First-principles data

tetragonal Sr2PbSn3O9 (P4/mmm), at 4.5 GPa by PET-OMAD-S (machine-learned potential) -> atomic volume 13.1 A^3/atom
orthorhombic W2MoO9 (Cmmm), +1.5% uniaxial strain along [001] by DFT-PBEsol -> atomic volume 15.2 A^3/atom
cubic Sr2PbZrO6 (Fm-3m) by DFT-r2SCAN -> atomic volume 14.7 A^3/atom
tetragonal CaNi2O4 (I41/a) by DFT-PBE -> atomic volume 11.7 A^3/atom
In2SSe2 (P-3m1) by PBE+D3(BJ) -> atomic volume 24.6 A^3/atom
monoclinic indium disilicate (C2/m), -3% biaxial strain in the (100) plane by PET-OMat-S (machine-learned potential) -> atomic volume 12.0 A^3/atom; vs measured: unstrained In2Si2O7 (C2/m): volume 11.89 Å³/atom (300 K, diffraction)
tetragonal ordered Hf0.5Zr0.5N (P4/mmm), +1% uniaxial strain along [100] by rev-vdW-DF2 -> atomic volume 11.9 A^3/atom
tetragonal CaSnHf2O6 (P4/mmm) by DFT-r2SCAN -> atomic volume 13.6 A^3/atom